With revTPSS, we obtain for zinc-blende CuF a volume of 13.7 Å3/atom. With PBEsol, at 300 K with vibrations, on the crystal relaxed again in that, we obtain for SrIn$_2$As$_2$ in P6$_3$/mmc, hexagonal a volume of 28.1 Å3/atom. Calculations on YCrO$_4$ in I4$_1$/amd, tetragonal with optB86b-vdW yield a volume of 13.2 Å3/atom. In the lab, it shows a volume of 13.17 Å³/atom (diffraction). Calculations on CsSmGeSe$_4$ in P2$_1$2$_1$2$_1$, orthorhombic with revTPSS yield a volume of 32.1 Å3/atom. As measured, it has a volume of 31.04 Å³/atom (298 K, diffraction). Calculations on LiAlSi$_2$O$_6$ in C2/c, monoclinic with vdW-DF3-opt2 yield a volume of 9.8 Å3/atom. Experiment gives it a volume of 9.73 Å³/atom (297 K, diffraction). Calculations on LaIn$_3$ in Pm-3m, cubic with BEEF-vdW yield a volume of 28.2 Å3/atom. With revPBE+D3, we obtain for demicheleite-(Br) (BiSBr) in Pnma, orthorhombic a volume of 26.1 Å3/atom. As measured, BiSBr (Pnma) has a volume of 26.00 Å³/atom (diffraction). Calculations on pyrochlore KOs$_2$O$_6$ with optB86b-vdW yield a volume of 14.4 Å3/atom. Experiment gives it a volume of 14.25 Å³/atom (diffraction). Calculations on rock-salt TmTe in Fm-3m (4f electrons in the valence) with B3LYP yield a volume of 34.6 Å3/atom. Experiment gives it a volume of 31.95 Å³/atom (diffraction). With BEEF-vdW, we obtain for cubic KCoF$_3$ a volume of 14.5 Å3/atom. As measured, it has a volume of 13.49 Å³/atom (diffraction). With LDA, we obtain for CsSmCdSe$_3$ in Cmcm, orthorhombic a volume of 29.8 Å3/atom. In experiments on it, the volume is 31.66 Å³/atom (153 K, diffraction). With r2SCAN+rVV10, we obtain for Na$_2$Ga$_2$GeS$_6$ in Fdd2, orthorhombic a volume of 23.2 Å3/atom. Measurements on it find a volume of 23.31 Å³/atom (293 K, diffraction). Calculations on gillespite (BaFeSi$_4$O$_{10}$) with HSEsol yield a volume of 14.1 Å3/atom. Experiment gives it a volume of 14.19 Å³/atom (diffraction). Calculations on K2Si2O5 in Cc with LAK yield a volume of 15.2 Å3/atom. Experiment gives K2Si2O5 (Cc) a volume of 15.15 Å³/atom (150 K, diffraction). Calculations on BaAg$_2$SnS$_4$ in I222, orthorhombic with vdW-DF3-opt2 yield a volume of 24.7 Å3/atom. In experiments on it, the volume is 24.78 Å³/atom (diffraction). Calculations on wurtz-stannite Cu$_2$MgSiS$_4$ with PBEsol yield a volume of 18.3 Å3/atom. Measurements on it find a volume of 18.83 Å³/atom (293 K, diffraction).